Calculations on Pt4CoNi3Ga4 (space group P-1) with GGA-PBEsol yield a volume of 13.1 Å³/atom.
With BEEF-vdW, we obtain for the sodium gold lead selenide NaAuPbSe2 (space group P2/c, monoclinic) a volume of 29.1 Å³/atom.
With PET-OMAD-S (machine-learned potential), we obtain for Mg3PtAu2 intermetallic (space group P4/mmm, tetragonal) a volume of 16.6 Å³/atom.
Calculations on Zn3Hg5Se4Te4 (space group P1) with GGA-PBEsol yield a volume of 29.0 Å³/atom.
Calculations on TaNbMo2Co10Al2 (space group Imm2) with SevenNet-l3i5 (machine-learned potential) yield a volume of 12.3 Å³/atom.
Calculations on the hafnium tungsten palladium silicide HfW3Pd4Si4 (space group Pm, monoclinic) with HSE12 yield a volume of 14.6 Å³/atom.
With PET-OMat-S (machine-learned potential), we obtain for the yttrium nickel germanide YNi6Ge6 (space group P6/mmm, hexagonal) a volume of 14.0 Å³/atom.
With AM05, we obtain for the cesium bromide CsBr2 (space group C2/m, monoclinic) a volume of 48.0 Å³/atom.
Calculations on Ba2AlGa3Se8 (space group Pm) with GGA-PBEsol yield a volume of 28.3 Å³/atom.
Calculations on ZrS2I2 (space group C2/m, monoclinic) with r2SCAN+D3(BJ) yield a volume of 31.6 Å³/atom.
With GGA-PBEsol, we obtain for ScSbO4 (space group P21/c, monoclinic) a volume of 11.8 Å³/atom.
Calculations on CaPdAuGa2 intermetallic (space group P4/nmm, tetragonal) with r2SCAN+rVV10 yield a volume of 19.1 Å³/atom.
Calculations on CoPt2Ni4 intermetallic (space group C2/m, monoclinic) with MACE-MPA-0 (machine-learned potential) yield a volume of 12.5 Å³/atom.
Calculations on Ag3PTe4 (space group Pmn21) with HSE06 hybrid DFT yield a volume of 30.6 Å³/atom.
In the lab, Ni2B (I4/mcm) shows a volume of 8.82 Å³/atom (diffraction). Calculations on dinickel boride (space group I4/mcm, tetragonal) with GGA-PBEsol yield a volume of 8.5 Å³/atom.
With PET-OMat-S (machine-learned potential), we obtain for ScTaGa intermetallic (space group P4/nmm, tetragonal) a volume of 19.7 Å³/atom.
Measurements on Cs2CeCl6 (P-3m1) find a volume of 32.48 Å³/atom (diffraction). Calculations on cesium hexachlorocerate(IV) (space group P-3m1, trigonal) with MACE-MPA-0+D3(BJ) (machine-learned potential) yield a volume of 33.0 Å³/atom.
Calculations on LaAl2Si2 (space group Fmmm) with mBEEF yield a volume of 18.8 Å³/atom.
With r2SCAN+rVV10, we obtain for LaYAl2 (space group P4/mmm) a volume of 25.2 Å³/atom.
With r2SCAN+SOC, we obtain for Zn2Ga2Al3 (space group C2/m) a volume of 15.9 Å³/atom.
With r2SCAN meta-GGA, we obtain for SiCN2 (space group Pmn21, orthorhombic) a volume of 8.9 Å³/atom.
Calculations on CuSn2 intermetallic (space group Fm-3m, cubic) with r2SCAN+SOC yield a volume of 22.1 Å³/atom.
With r2SCAN meta-GGA, we obtain for La5YNi4Au4 intermetallic (space group P-1, triclinic) a volume of 23.4 Å³/atom.
With r2SCAN+rVV10, we obtain for Ti2WAl (space group P4/mmm) a volume of 16.0 Å³/atom.